Simulation summary

PBE0 run on sulvanite copper niobium selenide (P4̄3m) finished: theoretical band gap = 3.0 eV [lab value: band gap 2.17 eV (powder, diffuse reflectance edge)]
mTASK run on carlinite (thallous sulfide), on the r2SCAN+rVV10 structure finished: theoretical band gap = 1.9 eV [lab value: band gap 1.12 eV (anti-CdI2-type superstructure, optical absorption)]
HSE06, corrected for spin-orbit coupling run on SrHI₃O₉ (P2₁/c) finished: theoretical band gap = 4.7 eV
OFR2 run on RhAs3 (Im-3) finished: theoretical band gap = 0.0 eV
CAM-B3LYP run on RbPSe₆ (Pca2₁), on the r2SCAN+rVV10 structure finished: theoretical band gap = 5.3 eV
G0W0 from HSE06 run on 2H-molybdenum diselenide (P6₃/mmc), on the r2SCAN+rVV10 structure finished: theoretical band gap = 1.4 eV [lab value: band gap 1.06 eV (single crystal, indirect, photocurrent spectroscopy)]
r²SCAN0 run on rock-salt PbSe (Fm-3m), on the r2SCAN+rVV10 structure finished: theoretical band gap = 1.5 eV [lab value: band gap 0.26 eV (halite, 298 K)]
HSE06 hybrid DFT run on 1T-tin(IV) selenide finished: theoretical band gap = 1.4 eV [lab value: band gap 1.0 eV (n-type)]
LC-ωPBE run on ThOTe (thorium oxytelluride) (P4/nmm), on the r2SCAN structure (remark: it relaxed far from the starting structure) finished: theoretical band gap = 5.7 eV [lab value: optical gap 1.45 eV (at an unstated temperature, by optical absorption, on a single crystal)]
HSEsol run on Ce₃Ga₃Ge₂O₁₀S₃ (P6̄2c) finished: theoretical band gap = 2.9 eV
LAK run on SrAl₂O₄ (strontium aluminate) (P2₁), on the r2SCAN structure finished: theoretical band gap = 4.9 eV [lab value: optical gap 6.5 eV (onset of fundamental absorption in VUV spectra)]
revPBE+D3 run on CsCl-type thallium(I) iodide (remark: D3 may have made this false) finished: theoretical band gap = 2.0 eV [lab value: TlI (Cmcm): band gap 2.8 eV]
HSE06 with spin-orbit coupling run on wolframite indium tantalate, on the r2SCAN structure finished: theoretical band gap = 5.3 eV
r2SCAN meta-GGA run on Bi2Hg3S2Cl8 (C2/m) finished: theoretical band gap = 3.3 eV [lab value: optical gap 3.26 eV (at an unstated temperature, by optical measurement)]
r²SCAN0 run on tetragonal spinel lithium zinc niobate finished: theoretical band gap = 5.8 eV
vdW-DF-cx run on Ag₂Nb(S₂)(P₂S₆) (Pnma) finished: theoretical band gap = 1.5 eV